DFT results

When bulk RbGeCl3 (P21/m) is measured, the optical gap is 3.9 eV (powder, UV-visible absorption edge). HSE06@PBE gives a (100)-oriented rubidium germanium trichloride surface (space group #11) (10.9 Å film) a theoretical band-gap energy of 4.7 eV.
GGA-PBEsol predicts that a (001)-oriented Ru<sub>2</sub>Rh surface (space group #12) (18.4 Å film) has a theoretical band-gap energy of 0.0 eV.
LDA gives InB<sub>2</sub>N<sub>3</sub> (space group #167) a theoretical band-gap energy of 2.0 eV.
GGA-PBE predicts that beta-trigermanium tetranitride (space group #176) has a theoretical band-gap energy of 1.7 eV.
LAK gives SnBiSbTe<sub>4</sub> (space group #166) a theoretical band-gap energy of 0.6 eV.
r²SCAN predicts that ordered K<sub>0.5</sub>Li<sub>0.5</sub>TaO<sub>3</sub> (space group #146) has a theoretical band-gap energy of 3.5 eV.
As measured, bulk ZnSe (wurtzite, P63mc) has a band gap of 2.8 eV (0 K, direct). GGA-PBEsol gives a (10-10)-oriented wurtzite zinc monoselenide surface (6.9 Å film) a theoretical band-gap energy of 1.9 eV.
Measurements on bulk CrB (orthorhombic, Bf type, Cmcm) find a band gap of 0 eV (metallic, no gap). GGA-PBEsol gives a (001)-oriented orthorhombic chromium monoboride surface (5.8 Å film) a theoretical band-gap energy of 0.0 eV.